First-principles data

Fe₂Na₃S₄ (C2/c, no. 15) by r²SCAN → E_form -1.05 eV/atom
ZnC₂O₄ (C2/m, no. 12) by r²SCAN → E_form -1.24 eV/atom; vs measured: ZnC2O4 (P21/c): formation enthalpy -984.7 kJ/mol (powder)
Ru₂NpSi₂ (I4/mmm, no. 139) by GGA-PBE → E_form -0.60 eV/atom
PtUGe (Pnma, no. 62) by r²SCAN → E_form -0.86 eV/atom